## PbCuAsS3 in Pmn21
vdW-DF-cx results
lattice constant a: 7.626 Å
b-axis length: 7.993 Å
cell parameter along the c axis: 8.618 Å
experiment: a = 7.636, b = 8.081, c = 8.747 Å (diffraction, on the paper's own axes)

## B1 silver monofluoride
MS2 results
remark: without LO-TO splitting
highest phonon wavenumber at q = 0 (without LO–TO splitting): 187 1/cm
experiment: zone-centre TO phonon 170 cm⁻¹ (NaCl structure)

## Hf2InC MAX phase in P63/mmc
optB88-vdW results
lattice constant a: 3.324 Å
cell parameter along the c axis: 14.793 Å
experiment: a = 3.304 Å (powder, X-ray diffraction)

## Cs4Ge(P2Se6)2 in Pca21
revPBE results
remark: it relaxed far from the starting structure
volume: 42 Å3/atom
experiment: volume 32.01 Å³/atom (293 K, diffraction)

## cubic gallium monoarsenide
vdW-DF-cx results
incompressibility: 67 GPa
experiment: bulk modulus 74.8 GPa

## caesium hydroxide in Cmc21
HSEsol results
lattice constant a: 4.295 Å
b-axis length: 11.186 Å
cell parameter along the c axis: 4.395 Å

## rocksalt thorium monosulphide
r2SCAN0 results
lattice constant a: 5.703 Å
experiment: a = 5.67 Å (NaCl type)

## Tb4GaSbS9 in Aea2, r2SCAN-optimized structure
HLE17 results
remark: 4f levels left out
calculated smallest direct band-gap energy Eg,dir: 2.62 eV
experiment: band gap 2.44 eV (orthorhombic)